| formula | space group | system | functional | remark | result | lab value |
|---|---|---|---|---|---|---|
| wolframite NiWO<sub>4</sub> | - | - | HSEsol | - | energy of formation -2.0 eV/atom | formation enthalpy = -1130 kJ/mol (298 K, Kubaschewski's thermochemical tables) |
| monoclinic SrMgF<sub>4</sub> | P2<sub>1</sub>, #4 | structure relaxed at the r²SCAN level | HSE06 with spin-orbit coupling | - | calculated least direct gap 9.09 eV | - |
| CdCl2-type NiI<sub>2</sub> | - | at the r2SCAN+U+rVV10 geometry | r²SCAN+U+rVV10 with independent particles and HSE06's gap, at long wavelengths | - | refractive index 2.39; birefringence 0.0937 | - |
| orthorhombic MgIn<sub>2</sub>S<sub>4</sub> | Imma, #74 | - | r²SCANh | - | lattice constant a 7.645 Å; lattice constant b 7.560 Å; lattice constant c 10.702 Å | - |
| orthorhombic Cr<sub>7</sub>C<sub>3</sub> | - | - | revPBE | - | net moment 0.0 μB/atom | - |
| tetragonal ThOSe | P4/nmm, #129 | - | SCAN | - | lattice constant a 4.031 Å; lattice constant c 7.056 Å | a = 4.038, c = 7.03 Å (PbFCl type) |
| monoclinic Ca<sub>4</sub>GdO(BO<sub>3</sub>)<sub>3</sub> | Cm, #8 | - | BEEF-vdW | - | volume 13 Å³/atom | volume = 12.49 Å³/atom (diffraction) |
| rock-salt NaCl | - | structure relaxed at the r²SCAN level | G0W0@r²SCAN | - | calculated least direct gap 8.71 eV | band gap = 8.8 eV (cubic) |
| Sr-åkermanite (Sr2MgSi2O7) | P-421m | - | r²SCANh | - | lattice constant a 7.996 Å; lattice constant c 5.156 Å | a = 8.011, c = 5.164 Å (295 K, powder XRD) |
| α-MnMoO4 | C2/m | - | BLYP | in its own antiferromagnetic order | net moment 0.0 μB/atom | - |
| FeB-type HfSi | - | - | r²SCAN+D4 | - | energy of formation -0.9 eV/atom | formation enthalpy = -142.26 kJ/mol |
| delta-AlO(OH) | Pmn2<sub>1</sub>, #31 | - | RPBE | - | isotropic shear modulus 112 GPa; isotropic Young's modulus 258 GPa; isotropic Poisson's ratio 0.149; elastic constant C11 376 GPa; elastic constant C12 60.2 GPa; elastic constant C13 97.7 GPa | shear modulus = 145.2 GPa (single crystal, Brillouin scattering) |
| monoclinic RbAuCl<sub>4</sub> | C2/c, #15 | - | r²SCAN0 | - | calculated band gap 4.2 eV | optical gap = 2.37 eV (layered ABX4 type, monoclinic, powder absorption spectroscopy) |
| ilmenite NiTiO<sub>3</sub> | - | - | GGA-PBE | - | electronic permittivity 8.27 | - |
| rock-salt CaSe | Fm-3m | - | vdW-DF2 | - | TO phonon at Γ 162 cm⁻¹ | zone-centre TO phonon = 168 cm⁻¹ |
| RbAg2SbS4 | P3221 | - | PBE+D3 | - | volume 26 Å³/atom | volume = 26.49 Å³/atom (diffraction) |
| α-WB | I4<sub>1</sub>/amd, #141 | - | revTPSS | - | volume 10 Å³/atom | volume = 10.27 Å³/atom (diffraction) |
| rhombohedral B<sub>4</sub>C | R-3m, #166 | - | r²SCAN+rVV10 | - | static permittivity 9 | static permittivity = 10 (rhombohedral) |
| monoclinic PbCu<sub>2</sub>O<sub>2</sub> | C2/c, #15 | structure relaxed at the r²SCAN level | LC-ωPBE | - | calculated band gap 6.2 eV | band gap = 1.7 eV (powder, optical measurement) |
| L21 Co<sub>2</sub>MnSn | - | - | MS2 | - | net moment 1.3 μB/atom | saturation moment per atom = 1.27 μB (saturation magnetisation) |
| hexagonal BiTeCl | P6<sub>3</sub>mc, #186 | - | vdW-DF3-opt2 | - | volume 33 Å³/atom | - |
| rock-salt YbS | - | - | PBE0 | - | highest phonon at Γ with LO-TO splitting 269 cm⁻¹; LO phonon at Γ 269 cm⁻¹ | zone-centre LO phonon = 276 cm⁻¹ (77 K, IR) |
| KBaB5O9 | P21/c | on the r2SCAN structure | G0W0@r²SCAN, plus r²SCAN's shift by spin-orbit coupling | - | calculated least direct gap 8.24 eV | - |
| orthorhombic RbSb | P2<sub>1</sub>2<sub>1</sub>2<sub>1</sub>, #19 | - | DFT-LDA | - | lattice constant a 7.056 Å; lattice constant b 7.132 Å; lattice constant c 12.455 Å | a = 7.315, b = 7.197, c = 12.815 Å (on the paper's own axes) |